ScInN2 (R-3m), +1.5% uniaxial strain along [0001], other dimensions held / DFT-PBE (remark: without LO-TO splitting) / highest zone-center phonon frequency 554 cm-1
Ru6GaSn (No. 187) / SevenNet-l3i5 (machine-learned potential) (remark: without LO-TO splitting) / highest zone-center phonon frequency 217 cm-1
rutile (TiO2), +1% biaxial strain in the (001) plane / r²SCAN+D3(BJ) (remark: without LO-TO splitting) / highest zone-center phonon frequency 802 cm-1; vs experiment: unstrained TiO2 (rutile, P42/mnm): highest zone-centre phonon = 826 cm⁻¹ (B2g, highest Raman-active mode)
ordered Ge0.25Si0.75 (No. 156), -0.8% uniaxial strain along [0001] / GFN1-xTB (tight binding) (remark: without LO-TO splitting) / highest zone-center phonon frequency 446 cm-1; vs experiment: Ge0.25Si0.75 (diamond-type random alloy, Fd-3m): highest zone-centre phonon = 502 cm⁻¹ (film, 300 K, Raman scattering)
HfSiO4 (No. 65), -1.5% uniaxial strain along [001] / PET-OMat-S (machine-learned potential) (remark: without LO-TO splitting) / highest zone-center phonon frequency 837 cm-1; vs experiment: unstrained HfSiO4 (I41/amd): highest zone-centre phonon = 1022 cm⁻¹ (powder, Raman spectroscopy)
FeSe (P4/nmm), +3% uniaxial strain along [110] / rev-vdW-DF2 (remark: doubtful; without LO-TO splitting) / highest zone-center phonon frequency 335 cm-1
InAs, +6.75% shear strain between [001] and [110] / PET-OMat-S (machine-learned potential) (remark: without LO-TO splitting) / highest zone-center phonon frequency 203 cm-1; vs experiment: unstrained InAs (zincblende, F-43m): highest zone-centre phonon = 217.4 cm⁻¹ (300 K, polarized micro-Raman)
MoCuCo2 (No. 123) / DFT-PBE (remark: without LO-TO splitting) / highest zone-center phonon frequency 263 cm-1
Sr2Ge2As3Cl3 (No. 8) / MACE-MPA-0 (machine-learned potential) (remark: doubtful: it relaxed to a cell whose proportions differ from the given one's by over 8%; without LO-TO splitting) / highest zone-center phonon frequency 232 cm-1
ordered MgSe0.25Te0.75 (No. 115), +1.5% biaxial strain in the (100) plane / DFT-PBEsol (remark: without LO-TO splitting) / highest zone-center phonon frequency 288 cm-1
GeS, sheet, +1.5% uniaxial strain along a shortest lattice vector, other dimensions held / SevenNet-0 (machine-learned potential) (remark: without LO-TO splitting) / highest zone-center phonon frequency 231 cm-1
TaGa3 (I4/mmm) / PET-OMAD-S (machine-learned potential) (remark: without LO-TO splitting) / highest zone-center phonon frequency 218 cm-1